First-principles data

Task: estimate the DFT (PBE) result for trigonal Na2PtC2 [P-3m1, #164].
Answer: Voigt–Reuss–Hill shear modulus 23.79 GPa, isotropic Young's modulus in the Voigt–Reuss–Hill (VRH) scheme 61.68 GPa, elastic stiffness coefficient c11 46.46 GPa, elastic stiffness coefficient c12 18.34 GPa and elastic stiffness coefficient c13 13.76 GPa

Task: estimate the PET-OMat-S (machine-learned potential) result for monoclinic ordered Cd0.6Mg0.4Se0.8Te0.2 [Cm, #8].
Answer: Voigt–Reuss–Hill shear modulus 15.11 GPa, isotropic Young's modulus in the Voigt–Reuss–Hill (VRH) scheme 40.49 GPa, Poisson's ratio (Hill) 0.340, polycrystalline longitudinal sound velocity 3.684 km s⁻¹, polycrystalline transverse sound velocity 1.813 km s⁻¹ and θ_D^el 195.1 K

Task: estimate the r2SCAN meta-GGA result for zinc-blende aluminum nitride.
Answer: Voigt–Reuss–Hill shear modulus 131.2 GPa, isotropic Young's modulus in the Voigt–Reuss–Hill (VRH) scheme 326.2 GPa, elastic stiffness coefficient c11 307.5 GPa, elastic stiffness coefficient c12 163.1 GPa and elastic stiffness coefficient c44 195.7 GPa
In experiments on AlN (P63mc), the shear modulus is 137 GPa (ceramic, 298 K, hot-pressed) and the Young's modulus is 340 GPa (ceramic, 98% AlN).

Q: What does DFT (PBEsol) give for Hf3GeO8 [R-3]?
A: The Voigt–Reuss–Hill shear modulus is 102.4 GPa, the isotropic Young's modulus in the Voigt–Reuss–Hill (VRH) scheme is 271.4 GPa, the elastic stiffness coefficient c11 is 417.0 GPa, the elastic stiffness coefficient c12 is 203.0 GPa and the elastic stiffness coefficient c13 is 156.7 GPa.

Task: estimate the DFT (PBEsol) result for wurtzite InAs [P63mc] (remark: doubtful).
Answer: Voigt–Reuss–Hill shear modulus 24.44 GPa, isotropic Young's modulus in the Voigt–Reuss–Hill (VRH) scheme 64.10 GPa, elastic stiffness coefficient c11 90.99 GPa, elastic stiffness coefficient c12 46.19 GPa, elastic stiffness coefficient c13 31.32 GPa and elastic stiffness coefficient c33 110.7 GPa
Experiment gives InAs (F-43m) a shear modulus of 29.5 GPa (isotropic average of measured elastic constants) and a Young's modulus of 74 GPa.

Q: What does r2SCAN meta-GGA give for ZrAl3-type Pd3In (initial structure: I4/mmm, variant 1)?
A: The Voigt–Reuss–Hill shear modulus is 53.16 GPa, the isotropic Young's modulus in the Voigt–Reuss–Hill (VRH) scheme is 143.7 GPa, the elastic stiffness coefficient c11 is 213.5 GPa, the elastic stiffness coefficient c12 is 121.3 GPa, the elastic stiffness coefficient c13 is 146.6 GPa and the elastic stiffness coefficient c33 is 197.2 GPa.

Q: What does SevenNet-0 (machine-learned potential) give for monoclinic Fe6Co2PtNi3 [Pm, #6]?
A: The Voigt–Reuss–Hill shear modulus is 52.33 GPa, the isotropic Young's modulus in the Voigt–Reuss–Hill (VRH) scheme is 142.6 GPa, the Poisson's ratio (Hill) is 0.363, the polycrystalline longitudinal sound velocity is 5.008 km s⁻¹, the polycrystalline transverse sound velocity is 2.324 km s⁻¹ and the θ_D^el is 342.6 K.

Task: estimate the revPBE result for wurtzite magnesium telluride.
Answer: Voigt–Reuss–Hill shear modulus 12.29 GPa, isotropic Young's modulus in the Voigt–Reuss–Hill (VRH) scheme 32.70 GPa, elastic stiffness coefficient c11 49.73 GPa, elastic stiffness coefficient c12 25.62 GPa and elastic stiffness coefficient c13 21.18 GPa